Computed values

TaW4 (space group R-3m) (-1% biaxial strain in the (11-20) plane) was studied in HISS, where its density of electronic states g(E) within roughly 0.2 eV on either side of the Fermi level equals 0.279 states/eV per atom, its strain energy E_s equals 5.928 meV per atom and its mean in-plane stress (negative in compression) equals -5.663 GPa.

RhBr3 (space group C2/m) was studied in HSE06+D3, where its distance from rhodium to the closest atom in its first coordination shell equals 2.472 Å and its longest Rh bond length in the first coordination shell equals 2.476 Å.

Within SCAN+rVV10, Cs2I4Se (space group I4/mmm) is found to have a mean atomic volume of 50 Å3/atom.

Within DFT (PBEsol), CdZn3Se4 (space group R3m) (+2.4% biaxial strain in the (11-20) plane) is found to have a strain energy E_s of 9.133 meV per atom and a mean in-plane stress (negative in compression) of 2.538 GPa.

Within PET-OMAD-S (machine-learned potential), chalcopyrite BCuS2 (under biaxial strain of +1.5% in the (100) plane) is found to have a mean atomic volume of 14 Å3/atom.

Within DFT (PBEsol), Ag2LaZn (space group R-3m) is found to have a bulk modulus B_0 of 70 GPa.

Within hybrid DFT (HSE06), ordered Cs0.5Li2.5Bi (space group P3m1) is found to have a computed lowest direct bandgap of 0.318 eV.

Within hybrid DFT (HSE06), WTiSi (space group Pmmn) (remark: doubtful: it includes the strain energy of another functional's geometry) is found to have a formation energy from the elements of -0.5 eV atom⁻¹.

As4In7P3 (space group R3m) was studied in PET-OMAD-S (machine-learned potential), where its modulus of rigidity (Hill average) equals 27.19 GPa, its VRH-averaged elastic modulus E equals 70.51 GPa, its stiffness matrix element C11 equals 100.9 GPa, its stiffness matrix element C12 equals 39.48 GPa, its stiffness matrix element C13 equals 32.84 GPa and its stiffness matrix element C33 equals 107.8 GPa.

Within DFT (r2SCAN), MgSnO3 (magnesium metastannate) (space group C2/m) is found to have a mean atomic volume of 12 Å3/atom.

Within hybrid DFT (HSE06), Ni3PtSi2 (space group P4mm) is found to have a formation energy from the elements of -0.6 eV atom⁻¹.

Experiment gives MoS2 (P63/mmc) a highest zone-centre phonon of 470 cm⁻¹ (300 K, infrared reflectivity). Within rev-vdW-DF2, rhombohedral molybdenum disulfide (remark: without LO-TO splitting) is found to have an ω_max(Γ) of 457 cm⁻¹.

Experimentally, BeO (P63mc) has a bulk modulus of 240 GPa. bromellite (beryllium oxide) was studied in PET-OMAD-S (machine-learned potential), where its bulk modulus B_0 equals 209 GPa.

Within DFT (PBEsol), Nb2CSi (space group P63/mmc) is found to have a density of electronic states g(E) within roughly 0.2 eV on either side of the Fermi level of 0.359 states/eV per atom, a modulus of rigidity (Hill average) of 116.8 GPa, a VRH-averaged elastic modulus E of 297.9 GPa, a stiffness matrix element C11 of 322.1 GPa, a stiffness matrix element C12 of 141.7 GPa and a stiffness matrix element C13 of 183.5 GPa.

As measured, unstrained AgGaO2 (3-layer polytype, R-3m) has a highest zone-centre phonon of 674 cm⁻¹ (powder, Raman). alpha-AgGaO2 (space group R-3m) (+4.5% shear strain between [11-20] and [0001]) was studied in DFT (PBEsol) (remark: without LO-TO splitting), where its ω_max(Γ) equals 651 cm⁻¹.

ordered CdSe0.6Te0.4 (space group Imm2) (under biaxial strain of -1.6% in the (010) plane) was studied in bond-order (force field), where its strain energy E_s equals 3.388 meV per atom and its mean in-plane stress (negative in compression) equals -1.142 GPa.

Within DFT (PBEsol), Ca2LaNbO6 (space group R3) (under biaxial strain of -1% in the (0001) plane) is found to have a computed E_g of 3.8 eV.

Within rVV10, LuHI (space group R-3m) (remark: doubtful: the average over energy may be far from the value at the Fermi level itself, and can even change the other way) is found to have a density of electronic states g(E) within roughly 0.2 eV on either side of the Fermi level of 0.289 states/eV per atom.

Within MS-B86bl, Fe2InMn (space group Fm-3m) (remark: not the ground state) is found to have a net magnetization of 2.0 μ_B/atom.

Within SevenNet-l3i5 (machine-learned potential), V3Ni (space group Pm-3n) is found to have a formation energy from the elements of -0.2 eV atom⁻¹.

Ba2HgO2Cl2 (space group C2/m) was studied in r2SCAN+D3(BJ)-ATM, where its formation energy from the elements equals -2.4 eV atom⁻¹.

When CuAlO2 (R-3m) is measured, the static permittivity is 9.3 (single crystal, in the basal plane, infrared reflectance and fringe fit). Within r2SCAN+D3(BJ)-ATM, 2H-copper aluminum oxide is found to have an ε(0) of 9.

ordered Mg0.4Cd0.2Zn0.4Te (space group R3m) was studied in MS0, where its formation energy from the elements equals -0.6 eV atom⁻¹.

BaHIS (space group P63mc) was studied in MS0, where its effective mass of electrons equals 0.79 mₑ.